Simulation summary

K2BeSnS4 (I-4)
functional: r²SCAN+rVV10
mean Bader charge (K): 0.82 e
mean Bader charge (Be): 1.68 e
mean Bader charge (Sn): 1.54 e
mean Bader charge (S): -1.22 e

rhombohedral GaNiCa2 (R3m)
functional: r²SCAN+rVV10
unscreened plasma energy of free electrons: 4.57 eV
least unscreened plasma energy over polarisations: 4.21 eV
lowest plasmon: 4.67 eV
width of clear window above plasmon: 0.00 eV
plasmonic quality −ε1/ε2 at 633 nm: 0.81
sunlight absorbed by an opaque piece: 33 %

monoclinic C13H7F4N (Pc)
functional: r²SCAN+rVV10
hole mass (along a): 1.1 m_e
hole mass (along b): 3.1 m_e
hole mass (normal to the ab plane): 35 m_e

orthorhombic CuLaSrSeS2 (Cmcm)
functional: r²SCAN+rVV10
mean Bader basin volume (Sr): 19.5 Å³
mean Bader basin volume (La): 20.8 Å³
mean Bader basin volume (Cu): 14.3 Å³
mean Bader basin volume (Se): 31.9 Å³
mean Bader basin volume (S): 31.1 Å³

rhombohedral NpLi8O6 (R-3)
functional: r2SCAN
hole mass (in the ab plane): 34 m_e
hole mass (along c): 48 m_e

trigonal Zn2SeS (P3m1)
functional: r²SCAN shifted to the HSE06 gap
refractive index at 589 nm (across c): 2.48
refractive index at 589 nm (along c): 2.50

hexagonal Ce2KN3 (P63/mmc)
functional: r2SCAN
volume: 17.6 Å³/atom

CmBr3·6H2O (P2/c)
functional: r²SCAN+rVV10
electrons per atom (filled shells, Cm 6d): 1.2
band centre from the valence band top (filled shells, Cm 6d): -3.13 eV
electrons per atom (filled shells, Cm 5f): 7.1
band centre from the valence band top (filled shells, Cm 5f): -0.71 eV
electrons per atom (filled shells, O 2p): 4.9
band centre from the valence band top (filled shells, O 2p): -4.30 eV

trigonal VSnCaF6 (P-31c)
functional: HSE06
sizes of the largest moments within atomic spheres (V): 2.29 μB

tetragonal IrCoSi (P4/nmm)
functional: r2SCAN
unscreened plasma energy of free electrons: 3.25 eV
least unscreened plasma energy over polarisations: 3.01 eV
lowest plasmon: 23.54 eV
sunlight absorbed by an opaque piece: 47 %
daylight through a 10 nm film: 20 %
width of hyperbolic range: 0.00 eV

monoclinic RhRuLa4 (P21/c)
functional: r2SCAN
electrons per atom (filled shells, Rh 4d): 8.3
band centre from the Fermi level (filled shells, Rh 4d): -2.83 eV

ZrNi (Pnma)
functional: r2SCAN
volume: 16.6 Å³/atom
measured: ZrNi (Cmcm): volume = 16.65 Å³/atom (diffraction)

tetragonal AuAgMgBa2 (P4/nmm)
functional: r2SCAN
absorption of a small sphere in water (400 to 700 nm): 63 μm²/μm³
absorption of a small sphere in water (700 to 1350 nm): 5.3 μm²/μm³

triclinic V3FeZn2O11 (P-1)
functional: r²SCAN+U
electron mass (along b): 15 m_e

PdPtB (P2/m)
functional: r2SCAN
absorption of a small sphere in water (400 to 700 nm): 16 μm²/μm³
absorption of a small sphere in water (700 to 1350 nm): 7.4 μm²/μm³

Pt7InB2 (C222)
functional: r2SCAN
permittivity at 633 nm (ε1): -1.8
permittivity at 633 nm (ε2): 21

Y2Pt4AlSi3 (P-4m2)
functional: r2SCAN
reflectance (450 nm): 39 %
reflectance (550 nm): 43 %
reflectance (633 nm): 53 %
reflectance (650 nm): 54 %

monoclinic Rh2YSb (P21/m), 121Sb nuclear gamma resonance (NGR) spectrum
functional: r2SCAN
isomer shift against InSb (Sb): 2.48 mm/s
quadrupole coupling (Sb): -4.10 mm/s
field gradient Vzz (Sb): 9.34 ×10²¹ V/m²
field gradient's asymmetry (Sb): 0.02

trigonal AgRhSr6 (P-31c)
functional: r2SCAN
electrons per atom (filled shells, Rh 4d): 9.2
band centre from the Fermi level (filled shells, Rh 4d): -1.81 eV
electrons per atom (filled shells, Ag 4d): 9.9
band centre from the Fermi level (filled shells, Ag 4d): -5.20 eV

tetragonal Au2PtSc (I-4m2)
functional: r2SCAN
reflectance (450 nm): 51 %
reflectance (550 nm): 54 %
reflectance (633 nm): 56 %
reflectance (650 nm): 56 %

tetragonal CuRh2Hf (P4/mmm)
functional: r2SCAN
nearest neighbours (Hf–Rh): 2.70 Å
nearest neighbours (Rh–Cu): 2.70 Å

rhombohedral Nb2CSe2 (R-3m)
functional: r²SCAN+rVV10
mean Bader basin volume (Nb): 12.0 Å³
mean Bader basin volume (C): 12.2 Å³
mean Bader basin volume (Se): 25.6 Å³

rhombohedral La8SbAs3Te4 (R-3m)
functional: r²SCAN+rVV10
volume: 32.2 Å³/atom

monoclinic CoMgAg2F6 (P21/c)
functional: HSE06
calculated band gap: 3.24 eV